CoCaK2F6 [P2/m, No. 10] / HSE / calculated lowest direct bandgap: 5.18 eV
(O2)RuF5 [Immm] / HSE / calculated lowest direct bandgap: 0.08 eV
WScSr2O6 [P-1, No. 2] / r2SCAN+U / calculated lowest direct bandgap: 1.08 eV / calculated band gap including spin-orbit coupling: 1.00 eV
Cs2TlSbBr6 [P21/c] / HSE / calculated lowest direct bandgap: 1.96 eV / calculated band gap including spin-orbit coupling: 1.45 eV / calculated lowest direct energy gap with spin–orbit effects: 1.45 eV
RhAlO3 [P63/mmc, No. 194] / HSE / calculated lowest direct bandgap: 3.85 eV / calculated band gap including spin-orbit coupling: 3.84 eV
lead monoxide [Imm2, No. 44] / HSE / calculated lowest direct bandgap: 2.27 eV / calculated band gap including spin-orbit coupling: 1.77 eV / calculated lowest direct energy gap with spin–orbit effects: 2.24 eV; vs experimental value: PbO (P4/nmm): smallest direct gap 2.84 eV (300 K, optical absorption); PbO (phase not stated): band gap 1.9 eV (298 K)
RbLiAg2Cl4 [I222] / HSE / calculated lowest direct bandgap: 4.00 eV / calculated band gap including spin-orbit coupling: 2.90 eV
Mn2(AsO4)(OH) [Pnnm] / HSE / calculated lowest direct bandgap: 3.16 eV
RhCs2Br5 [I4mm, No. 107] / HSE / calculated lowest direct bandgap: 2.07 eV / calculated band gap including spin-orbit coupling: 1.92 eV / calculated lowest direct energy gap with spin–orbit effects: 1.96 eV
Bi2ZnK2Cs2 [R-3m, No. 166] / r2SCAN+rVV10 / calculated lowest direct bandgap: 1.09 eV / calculated band gap including spin-orbit coupling: 0.68 eV
W2CuCaO8 [P-1, No. 2] / HSE / calculated lowest direct bandgap: 3.74 eV / calculated band gap including spin-orbit coupling: 3.60 eV
CeLaRb2Se4 [P2/m, No. 10] / r2SCAN+rVV10 / calculated lowest direct bandgap: 1.05 eV
PuScNa2Te4 [P2/m, No. 10] / HSE / calculated lowest direct bandgap: 1.53 eV
InLa2O2 [I4/mmm, No. 139] / HSE / calculated lowest direct bandgap: 0.18 eV
PuCdSr2O6 [P21/c, No. 14] / HSE / calculated lowest direct bandgap: 2.66 eV
CdPa2O6 [Immm] / HSE / calculated lowest direct bandgap: 4.25 eV / calculated band gap including spin-orbit coupling: 4.19 eV / calculated lowest direct energy gap with spin–orbit effects: 4.19 eV
PdCa6O8 [Fm-3m, No. 225] / GW (G0W0@r2SCAN) / calculated lowest direct bandgap: 3.71 eV / QP renormalization factor Z_VBM: 0.75 / Z_CBM: 0.78 / calculated band gap including spin-orbit coupling: 3.66 eV / calculated lowest direct energy gap with spin–orbit effects: 3.66 eV
Ti9Na2O19 [C2/m, No. 12] / r²SCAN / calculated lowest direct bandgap: 3.01 eV
Th2AcLiN4 [Cmcm, No. 63] / HSE / calculated lowest direct bandgap: 1.79 eV / calculated band gap including spin-orbit coupling: 1.14 eV / calculated lowest direct energy gap with spin–orbit effects: 1.50 eV
Au4KRbP2 [I-4m2, No. 119] / HSE / calculated lowest direct bandgap: 0.96 eV / calculated band gap including spin-orbit coupling: 0.80 eV / calculated lowest direct energy gap with spin–orbit effects: 0.80 eV
Mg2CrNb2O8 [C2/c] / r2SCAN+U / calculated lowest direct bandgap: 0.77 eV
Sr2SeO4F2 [C2/c, No. 15] / HSE / calculated lowest direct bandgap: 6.48 eV / calculated band gap including spin-orbit coupling: 6.17 eV
VU2Tl3S6 [C2/m, No. 12] / HSE / calculated lowest direct bandgap: 0.47 eV
Au2SrO2 [I41/amd, No. 141] / HSE / calculated lowest direct bandgap: 2.22 eV / calculated band gap including spin-orbit coupling: 1.71 eV / calculated lowest direct energy gap with spin–orbit effects: 1.71 eV